- PtTeCl2 in P-1: rVV10 calculated smallest direct gap 0.978 eV
- Zr3Pt2PdAlIn2 in Amm2, #38: DFT (LDA) (remark: doubtful: it includes the strain energy of another functional's geometry) formation energy -0.87 eV per atom
- P2WO8, N_P in a sheet, 1 out of 6: DFT-PBEsol (remark: doubtful: the cell isn't fully relaxed) electron affinity 7.94 eV
- Ca2AsI in R-3m, #166: DFT (r2SCAN) lattice constant a 4.383 Å, lattice constant c 22.37 Å; vs experiment: a = 4.397 Å
- GeC in P2/m: r²SCAN+D3(BJ) volume 14.9 Å³ per atom
- Mn5Fe3Co4Sn2Si2 in I-42m, #121: DFT-PBEsol density 8.611 g/cm³, mean distance to the nearest neighbour 2.432 Å, lattice constant a 5.648 Å, lattice constant c 11.74 Å, mean distance from Mn to its 8 nearest neighbours 2.498 Å, mean distance from Fe to its 8 nearest neighbours 2.453 Å
- WMo2Se3Te3, free-standing 2D crystal: sX-LDA (remark: doubtful) electron affinity 3.59 eV
- SnBiSbTe4, Te_Sb⁰ in a sheet, supercell size: 28 atoms: DFT (r2SCAN) height between the outermost atoms 11.29 Å, mean outward shift of the defect site's first shell of neighbours 0.139 Å, largest shift of a host atom 0.468 Å